Q: What does MACE-MPA-0 (machine-learned potential) give for rutile niobium dioxide?
A: The ΔH<sub>f</sub> is -2.59 eV atom⁻¹.
As measured, NbO2 (P42/mnm) has a formation enthalpy of -797 kJ/mol (rutile type).

Task: estimate the DFT-r2SCAN result for Zn<sub>2</sub>LiNa<sub>3</sub>S<sub>4</sub> (Imm2, orthorhombic) (+1.6% [100] uniaxial strain) (remark: doubtful).
Answer: hole eff. mass (directional harmonic avg.) 0.705 mₑ

Task: estimate the DFT-PBEsol result for TlPt<sub>5</sub>Si (P4/mmm, tetragonal) (biaxially strained by +0.75% in the (001) plane).
Answer: (001) out-of-plane strain -0.819 %

Q: What does DFT-r2SCAN give for MoZrCN (P3m1, trigonal) (-3% [0001] uniaxial strain)?
A: The average volume per atom is 11.7 Å³/atom.

Q: What does DFT-PBEsol give for CsMnCl<sub>3</sub> (cesium manganese chloride) (R-3m, rhombohedral) (remark: not the ground state)?
A: The a is 7.203 Å, the lattice parameter c is 26.95 Å, the D<sub>calc</sub> is 3.631 g/cc and the mean nearest-neighbour distance is 2.718 Å.
Experimentally, it has a = 7.288, c = 27.44 Å (CsMnCl3-I, rhombohedral) and a density of 3.48 g/cm³ (CsMnCl3 I (rhombohedral, 9-layer), immersion).

Q: What does rev-vdW-DF2 give for orthorhombic SiSe2 (Ibam) (-1.5% biaxial strain in the (001) plane)?
A: The average volume per atom is 26.8 Å³/atom.
As measured, unstrained SiSe2 (Ibam) has a volume of 28.28 Å³/atom (diffraction).

Q: What does DFT-PBE give for VTaTi<sub>2</sub>ZrN<sub>5</sub> (Imm2, orthorhombic) (-3% [001] uniaxial strain)?
A: The near-Fermi-level density of states (DOS, window half-width ≈ 0.2 eV) is 0.520 states/eV per atom, the spin polarization near the Fermi level is 18.92 %, the maximum spin magnetic moment on a single atom is 1.034 μB, the E(ε) − E(0) is 11.26 meV per atom and the σ (uniaxial, tension positive) is -11.75 GPa.

Q: What does rev-vdW-DF2 give for NbTi<sub>3</sub>HfN<sub>5</sub> (I4mm, tetragonal)?
A: The near-Fermi-level density of states (DOS, window half-width ≈ 0.2 eV) is 0.373 states/eV per atom.

Q: What does DFT-r2SCAN give for a 2D sheet of ZrNCl (zirconium nitride chloride) (-1.5% in-plane uniaxial strain perpendicular to the shortest lattice vector) (remark: without LO-TO splitting)?
A: The ω<sub>max</sub>(Γ) is 663 cm^-1.

Q: What does GLLB-SC give for a 2D sheet of MoS<sub>2</sub> (molybdenum disulfide) (in-plane strain: +1.2%, biaxial)?
A: The hole eff. mass (directional harmonic avg.) is 1.918 mₑ.

Q: What does DFT-PBE give for MoNb<sub>5</sub>N<sub>6</sub> (Amm2, orthorhombic) (+1% [010] uniaxial strain)?
A: The near-Fermi-level density of states (DOS, window half-width ≈ 0.4 eV) is 0.232 states/eV per atom, the E(ε) − E(0) is 1.502 meV per atom and the σ (uniaxial, tension positive) is 4.749 GPa.

Task: estimate the DFT-HSE06 result for a 2D sheet of W<sub>3</sub>S<sub>4</sub>Se<sub>2</sub>.
Answer: electron affinity 3.42 eV